Calculated properties

At the rSCAN level, rocksalt germanium monosulfide (space group Fm-3m) shows a mean atomic volume of 19.5 Å3/atom. In experiments on GeS (Pnma), the volume is 20.54 Å³/atom (diffraction).
According to HSE06 hybrid DFT, orthorhombic NbBiSe4 (space group Pnna) has a computed min. direct gap of 0.221 eV.
At the HSE06 hybrid DFT level, monoclinic Al3In3As4P2 (space group Cm) (at a pressure of 2 GPa) shows a computed energy gap of 1.81 eV.
According to DD-r2SCANH+SOC, monoclinic C8H4F2O2 (space group C2/c) has a computed min. direct gap of 7.304 eV.
At the r2SCAN meta-GGA level, W3Si2 (space group P4/mbm) shows a mean atomic volume of 14.3 Å3/atom.
According to DFT (PBEsol), monoclinic BiTeS (space group C2/m) (+2% equibiaxial strain in (001), other strain components zero) has an E_strain of 4.962 meV/atom and a mean biaxial stress (tension positive) of 1.303 GPa.
At the TPSS level, rhombohedral IrMo (space group R-3m) (remark: doubtful: it includes the strain energy of another functional's geometry) shows an energy per atom referenced to the Pmma structure of 214.8 meV/atom.
According to AM05, tetragonal AlFeGe (space group P4/nmm) has a computed energy gap of 0.00 eV.
At the r2SCAN meta-GGA level, orthorhombic WV2Si6 (space group C222) shows a mean atomic volume of 12.8 Å3/atom.
At the LAK level, tetragonal PbSeS (space group P4/mbm) (remark: doubtful: it includes the strain energy of another functional's geometry) shows a formation enthalpy of -0.45 eV/atom.
According to DFT (PBEsol), sinoite (disilicon dinitride oxide) (+2.4% shear, axes [100] and [001]) has an E_strain of 1.214 meV/atom and a τ_shear of 1.339 GPa.
At the HISS level, trigonal PtCoF6 (space group P-31c) shows a computed energy gap of 4.29 eV.
According to BEEF-vdW, Ta4Pd3Au (space group Pm) (+1% biaxial strain in the (100) plane) has a DOS near E_F (about ±0.2 eV) of 0.678 states/eV per atom.
At the GFN1-xTB (tight binding) level, orthorhombic Ge7C (space group Pmm2) (+3% (010) biaxial strain) shows a computed energy gap of 0.00 eV.
According to HSE03, Sr2Ni6Sn (space group C2/m) (-0.5% uniaxial strain along [100]) has a DOS near E_F (about ±0.2 eV) of 0.346 states/eV per atom, an E_strain of 0.013 meV/atom and a stress along the uniaxial loading direction (positive for tension) of -0.224 GPa.
According to r2SCAN meta-GGA, tetragonal Ni3Mn2CoW6 (space group P4mm) (remark: doubtful: it includes the strain energy of another functional's geometry) has a formation enthalpy of 0.20 eV/atom.
According to HSE06 hybrid DFT, BaPb5 (space group P6/mmm) has a formation enthalpy of -0.28 eV/atom.
According to DFT (PBEsol), Zr3VC3N (space group R3m) has a DOS near E_F (about ±0.2 eV) of 0.250 states/eV per atom, a G_H of 182.7 GPa, a VRH-averaged elastic modulus E of 443.4 GPa, an elastic constant C11 of 489.8 GPa, an elastic constant C12 of 128.5 GPa and an elastic constant C13 of 152.6 GPa.
According to DFT (PBEsol), monoclinic Pt4CoMn3 (space group C2/m) (remark: not the ground state) has a formation enthalpy of -0.22 eV/atom.
At the r2SCAN meta-GGA level, trigonal BiSrPO6 (space group P312) shows a mean atomic volume of 13.5 Å3/atom.
At the HSE06 hybrid DFT level, La2O3 (space group P-3m1) (on the lattice of Pu2O3) (remark: doubtful: it relaxed to a cell whose proportions differ from the given one's by over 8%) shows a computed energy gap of 5.08 eV. In experiments on unstrained La2O3 (P-3m1), the band gap is 5.5 eV.
According to SevenNet-0 (machine-learned potential), InAl4NAs4 (space group Imm2) has a G_H of 26.93 GPa, a VRH-averaged elastic modulus E of 70.63 GPa, a Poisson's ratio from the Hill-averaged bulk and shear moduli of 0.311, a longitudinal sound velocity v_l (polycrystalline) of 4.880 km s⁻¹, a v_t (polycrystal) of 2.554 km s⁻¹ and a Debye temperature (elastic) of 305.5 K.
According to rMGGAC, Cs2InCl5 (space group P4/mmm) (+1% uniaxial strain along [100]) has a computed min. direct gap of 4.127 eV.
According to r2SCAN+rVV10, tetragonal Co5Ru4 (space group I4/mmm) has a net magnetization of 1.35 μB/atom.